Computed values

[r²SCAN+rVV10] Be7Cs2Hf8HgNiTe8 (space group No. 1): modulus of elasticity in shear = 33 GPa, Young's modulus E = 80 GPa
[r2SCAN] Li4CaW3O12 (space group P2/c): modulus of elasticity in shear = 45 GPa, Young's modulus E = 113 GPa
[r2SCAN] α-AlF3 (space group R-3c): modulus of elasticity in shear = 71 GPa, Young's modulus E = 142 GPa
[r²SCAN+U] BaBiF6Rb (space group No. 9): modulus of elasticity in shear = 19 GPa, Young's modulus E = 49 GPa
[r2SCAN] Sr2LaV2O7 (space group Cmcm): modulus of elasticity in shear = 82 GPa, Young's modulus E = 210 GPa
[r2SCAN] CsTa3O6 (space group P63/mcm): modulus of elasticity in shear = 37 GPa, Young's modulus E = 96 GPa
[r2SCAN] niobium pentoxide (Nb2O5) (space group No. 62): modulus of elasticity in shear = 36 GPa, Young's modulus E = 97 GPa [experiment: Nb2O5 (P2/m): shear modulus 58.5 GPa (polycrystal, 295 K, sonic resonance); Nb2O5 (phase not stated): Young's modulus 180 GPa (298 K)]
[r2SCAN] LiSc4Si3TeY3 (space group No. 129): modulus of elasticity in shear = 43 GPa, Young's modulus E = 104 GPa
[PBEsol] CuIn2NaS4 (space group No. 121): modulus of elasticity in shear = 17 GPa, Young's modulus E = 46 GPa
[r2SCAN] C2N3Ti8 (space group No. 12): modulus of elasticity in shear = 111 GPa, Young's modulus E = 279 GPa
[r2SCAN] Hf2N6RbTiZr2 (space group No. 164): modulus of elasticity in shear = 110 GPa, Young's modulus E = 275 GPa
[r2SCAN] GeNbSb (space group No. 62): modulus of elasticity in shear = 94 GPa, Young's modulus E = 227 GPa